Ba2Ag5BiS6 (space group C2/m) | BEEF-vdW | ΔE_f: -0.80 eV/atom
ordered Si0.5Ge0.5 (space group R3), 5 GPa | GGA-PBEsol | average volume per atom: 18.2 Å³ per atom
OsInO4 (space group P2_1/c) | GGA-PBEsol | bulk modulus B_0: 196 GPa
Ag2HgGeSe2Te2 (space group Fmm2), +3% axial strain in the [100] direction | HSE06 | computed energy band gap: 0.47 eV
Sc3BiSeTe5 (space group Cm) | r²SCAN+rVV10 | avg. NN distance at the Sc site (6 neighbors): 2.905 Å
ordered VW0.5Mo0.5 (space group Fm-3m) | LDA | average volume per atom: 13.7 Å³ per atom
NaIrF6 (space group R-3) | r²SCAN+rVV10 | ΔE_f: -2.08 eV/atom
Gd3RbTl2S6 (space group C2/m) | PET-OMat-S (machine-learned potential) | bulk modulus B_0: 43 GPa
silver gallium telluride (space group P3m1), at the lattice parameters of InGaTe2 | rVV10 (remark: without LO-TO splitting) | maximum zone-center phonon frequency (no LO-TO splitting): 201 cm-1
PbFI (space group P4/nmm) | r²SCAN (remark: without LO-TO splitting) | maximum zone-center phonon frequency (no LO-TO splitting): 274 cm-1
Mg2ZnN2 (space group I4/mmm) | GGA-PBEsol | average volume per atom: 11.8 Å³ per atom
ScAsTe (space group P4/nmm) | AM05 | average volume per atom: 21.4 Å³ per atom
Ti2N2O (space group I4/mmm) | r²SCAN | calculated density: 3.280 g cm⁻³ | ⟨d_NN⟩: 1.888 Å | a-axis length: 3.771 Å | c-axis lattice parameter: 9.953 Å | avg. NN distance at the Ti site (5 neighbors): 1.965 Å
ordered In0.6Ga0.4P0.6As0.4 (space group R3m) | GGA-PBEsol | lowest Γ-point phonon frequency excluding acoustic modes (imaginary reported as negative): 34.09 cm-1
OsTlOCl4 (space group C2/m), +3% biaxial strain in the (100) plane | rVV10 | average DOS within approximately ±0.2 eV of the Fermi level: 0.648 states/eV per atom | E_strain: 18.02 meV per atom | mean biaxial stress (tension positive): 4.014 GPa
ordered Ga0.5Al0.5P (space group C2/m), 1 GPa | GGA-PBEsol (remark: doubtful) | static k value: 13.1
La7YSe12 (space group C2) | HSE06 | ΔE_f: -2.22 eV/atom
Ti2VCu (space group P4_2/mmc) | GGA-PBEsol | average DOS within approximately ±0.4 eV of the Fermi level: 1.043 states/eV per atom
Ba2CaAl2As4 (space group C2/m) | LDA | average volume per atom: 25.4 Å³ per atom
ordered Mg0.25Zn0.75S (space group P3m1) | revM11 | computed energy band gap: 8.47 eV [observed: Mg0.25Zn0.75S (alloy, P63mc): band gap 3.95 eV (film, 300 K, optical transmission)]
CaGaAlTe4 (space group P4/nbm) | MS1 (remark: doubtful) | orientationally averaged effective hole mass (harmonic average): 0.295 m0
Ba2Ag5AsSe5S (space group Cm) | r²SCAN+rVV10 | computed energy band gap: 0.57 eV
Pd2CuIn (space group P4/mmm) | LDA (remark: doubtful: it includes the strain energy of another functional's geometry) | ΔE_f: -0.38 eV/atom
Ga2SiS (space group I-42d) | HSE06 | average volume per atom: 21.7 Å³ per atom